Calculated properties

Task: estimate the the study of adsorption in BEEF-vdW (on RPBE's structures) result for a (110)-oriented L21 Co2CrAl surface.
Answer: BEEF-vdW error estimate for E_ads(H) 0.08 eV, BEEF-vdW error estimate for E_ads(S) 0.18 eV and spread of the difference between the H* and S* binding energies across the BEEF-vdW ensemble 0.15 eV

Task: estimate the r2SCAN meta-GGA result for tetragonal Sr3Si2 (space group P43212).
Answer: average volume per atom 29.4 Å³/atom

Task: estimate the r2SCAN meta-GGA result for rhombohedral Ca2Rh3Sb (space group R-3m).
Answer: magnetization M 0.00 μB/atom

Experiment gives Na2CdGe2Se6 (Cc) a volume of 27.11 Å³/atom (296 K, diffraction).
Task: estimate the HSE06+D3 result for monoclinic Na2CdGe2Se6 (space group Cc).
Answer: average volume per atom 26.0 Å³/atom

Task: estimate the r2SCAN meta-GGA result for Ta24W7Sb (space group Fmmm).
Answer: incompressibility 219 GPa

Task: estimate the r2SCAN meta-GGA result for orthorhombic TaW5 (space group Cmmm).
Answer: average volume per atom 16.2 Å³/atom

Q: What does r2SCAN meta-GGA give for rhombohedral ScNiCu2 (space group R-3m)?
A: The formation energy per atom is -0.25 eV atom⁻¹.

Q: What does r2SCAN meta-GGA give for monoclinic CuNbO3 (space group C2/m)?
A: The mass per unit volume is 4.93 g/cm³, the decomposition energy (negative if stable) is 32 meV/atom and the cohesive energy per atom is 5.91 eV atom⁻¹.

Task: estimate the r²SCAN+rVV10 result for orthorhombic Sc3GeSe2 (space group Fddd).
Answer: mass per unit volume 4.94 g/cm³, decomposition energy (negative if stable) -19 meV/atom, cohesive energy per atom 5.31 eV atom⁻¹ and D(EF) 0.32 per eV per atom

Task: estimate the r2SCAN meta-GGA result for cubic Mn6ZnGaN2 (space group Fm-3m).
Answer: mass per unit volume 6.73 g/cm³, decomposition energy (negative if stable) 1 meV/atom, cohesive energy per atom 3.71 eV atom⁻¹ and D(EF) 0.38 per eV per atom

Task: estimate the r²SCAN+rVV10 result for a (0001)-oriented rhombohedral Al4C3 surface (atoms: as cut).
Answer: ionization energy (IE) calculated with a semilocal XC functional 3.64 eV and semilocal EA 1.97 eV

Task: estimate the r2SCAN meta-GGA result for tetragonal Ca2BeN2 (space group I4/mmm).
Answer: mass per unit volume 2.70 g/cm³, decomposition energy (negative if stable) -38 meV/atom and cohesive energy per atom 4.66 eV atom⁻¹

Task: estimate the r2SCAN meta-GGA result for interstitial C in Hf3GeN (space group Cmcm).
Answer: binding energy Eb of one inserted C atom -0.98 eV, ΔV_rel(C_i) 8.1 Å3 and change in total magnetic moment of the cell on adding one C atom 0.00 μB

Task: estimate the evGW0 from r²SCAN result for CaAl2O4 (space group P21/m).
Answer: minimum direct band gap (evGW0) 8.56 eV

Q: What does r2SCAN meta-GGA give for monoclinic Ir3Zn8 (space group C2/m)?
A: The formation energy per atom is -0.24 eV atom⁻¹.

Q: What does r²SCAN+rVV10 give for triclinic Cu3AuGa4Te8 (space group P1)?
A: The incompressibility is 58 GPa.

Q: What does r²SCAN+rVV10 give for L21 ScAu2Al?
A: The formation energy per atom is -0.73 eV atom⁻¹.

Q: What does r2SCAN meta-GGA give for monoclinic CoRu3In (space group Cm)?
A: The mass per unit volume is 10.85 g/cm³, the decomposition energy (negative if stable) is 313 meV/atom, the cohesive energy per atom is 4.96 eV atom⁻¹ and the D(EF) is 0.84 per eV per atom.

Q: What does r²SCAN+U give for the (10-1) surface of Na3BiNi2O6 (space group C2/m)?
A: The E_surf is 0.87 J/m2.

Q: What does r2SCAN meta-GGA give for AlB2-type ScB2 (space group P6/mmm)?
A: The surface energy γ of the lowest-energy face in its most stable termination is 2.45 J/m2 and the electron work function for the energetically most favorable surface orientation and termination is 3.74 eV.

In experiments on Ce7O12 (R-3), the volume is 15.64 Å³/atom (diffraction).
Q: What does r2SCAN meta-GGA give for Ce7O12 (space group R-3)?
A: The average volume per atom is 15.6 Å³/atom.

Task: estimate the r²SCAN+D4, for its lowest face result for trigonal SbTe2 (space group P-3m1).
Answer: surface formation energy per unit area 0.16 J/m2 and workfunction ϕ 5.17 eV

Task: estimate the r²SCAN+rVV10 result for a (111)-oriented orthorhombic ScGe surface (space group Cmcm).
Answer: E_surf 1.26 J/m2

Task: estimate the r2SCAN meta-GGA result for hexagonal LuRhSn (space group P-62m).
Answer: incompressibility 123 GPa

Task: estimate the r2SCAN meta-GGA result for Sc2CoZn (space group Fm-3m).
Answer: site magnetic moment (max.) 1.50 μB, saturation magnetization 0.09 T, abs((N_↑ − N_↓)/(N_↑ + N_↓)) at EF 21 % and energy gain of the FM state over the most stable alternative spin configuration 28 meV per magnetic atom

Task: estimate the r2SCAN meta-GGA result for a (110)-oriented cubic Ni2TaGa surface (space group Fm-3m) (remark: on (110), with the saddle 0.67 eV below the gas).
Answer: energy barrier for dissociating gaseous NH3 on the surface (r²SCAN) 0.00 eV

Q: What does r2SCAN meta-GGA give for La3Cr2N6 (space group I4/mmm)?
A: The average volume per atom is 13.5 Å³/atom.

Q: What does r²SCAN+rVV10 give for a (100)-oriented tetragonal Ba2SeO5 surface (space group I4mm) (remark: a learned potential puts a cut that couldn't be used 0.16 J/m² lower)?
A: The semilocal EA is 3.48 eV and the ionization energy (IE) calculated with a semilocal XC functional is 5.99 eV.

Q: What does r²SCAN+rVV10 give for a (10-13)-oriented trigonal BaSrAu2Bi2 surface (space group P-3m1)?
A: The E_surf is 0.71 J/m2.

Task: estimate the r2SCAN meta-GGA result for D022 ZrAl3.
Answer: average volume per atom 17.4 Å³/atom

Task: estimate the r²SCAN+rVV10 result for HgGeS (space group P21/m).
Answer: mass per unit volume 6.96 g/cm³, decomposition energy (negative if stable) 79 meV/atom and cohesive energy per atom 2.73 eV atom⁻¹

Task: estimate the r2SCAN meta-GGA result for a (21-30)-oriented hexagonal Zr5CuBi3 surface (space group P63/mcm).
Answer: E_surf 1.18 J/m2